Calculated properties

DFT-r2SCAN gives a molybdenum-on-germanium substitution (Mo(Ge)) in clinoenstatite-type MgGeO3 (1/8 substitution) a calculated largest spacing between adjacent energy levels near the Fermi level of 2.044 eV and a calculated gap between the highest occupied and lowest unoccupied levels of 0.855 eV. When undoped MgGeO3 (Pbca) is measured, the optical gap is 5.68 eV (polycrystal, 295 K, diffuse reflectance).
DFT-HSE06 predicts that KNa2Au3P2 (R-3m) has a calculated largest spacing between adjacent energy levels near the Fermi level of 0.987 eV and a calculated gap between the highest occupied and lowest unoccupied levels of 0.987 eV.
HSE06+SOC gives a sheet of MoTe2 a calculated largest spacing between adjacent energy levels near the Fermi level of 1.312 eV and a calculated gap between the highest occupied and lowest unoccupied levels of 1.312 eV.
HSE06+D3(BJ) gives a neutral Te vacancy in HgTeSe2 (C2/m) (36-atom cell) a calculated largest spacing between adjacent energy levels near the Fermi level of 0.974 eV and a calculated gap between the highest occupied and lowest unoccupied levels of 0.000 eV.
DFT-HSE06 predicts that a neutral N vacancy (next to 1 Al and 3 Sc) in Sc2Ga3Al3N8 (Pm) (32-atom cell) (remark: doubtful) has a calculated largest spacing between adjacent energy levels near the Fermi level of 1.006 eV.
DFT (LDA) gives chalcopyrite MgGeAs2 a calculated largest spacing between adjacent energy levels near the Fermi level of 0.602 eV and a calculated gap between the highest occupied and lowest unoccupied levels of 0.602 eV.
DFT-r2SCAN gives a strontium-on-cesium substitution (Sr(Cs)) in orthorhombic Cs2Li2HfSe4 (C222) (1/8 substitution) a calculated largest spacing between adjacent energy levels near the Fermi level of 2.676 eV and a calculated gap between the highest occupied and lowest unoccupied levels of 0.055 eV.
DFT (LDA) predicts that K2PbHfSe4 (P2/m) has a calculated largest spacing between adjacent energy levels near the Fermi level of 0.498 eV and a calculated gap between the highest occupied and lowest unoccupied levels of 0.498 eV.
DFT (LDA) gives a tellurium-on-iodine substitution (Te(I)) in monoclinic MgH4O2I2 (C2/m) (1/6 substitution) a calculated largest spacing between adjacent energy levels near the Fermi level of 2.370 eV and a calculated gap between the highest occupied and lowest unoccupied levels of 0.000 eV.
revM06 predicts that a neutral Te vacancy in CuAlSeTe (I212121) (32-atom cell) has a calculated largest spacing between adjacent energy levels near the Fermi level of 3.330 eV and a calculated gap between the highest occupied and lowest unoccupied levels of 3.330 eV.
DSH predicts that Bi substituting for Te in SnTeS4 (Pmn21) (1 in 4) (remark: doubtful) has a calculated largest spacing between adjacent energy levels near the Fermi level of 0.712 eV, a total spin magnetic moment of the cell of 0.500 μB and a largest atomic spin magnetic moment of 0.103 μB.
DFT-HSE06 gives a silicon-on-thallium substitution (Si(Tl)) in tetragonal Cu2TlInS4 (I-4) (1/4 substitution) a calculated largest spacing between adjacent energy levels near the Fermi level of 0.624 eV and a calculated gap between the highest occupied and lowest unoccupied levels of 0.000 eV.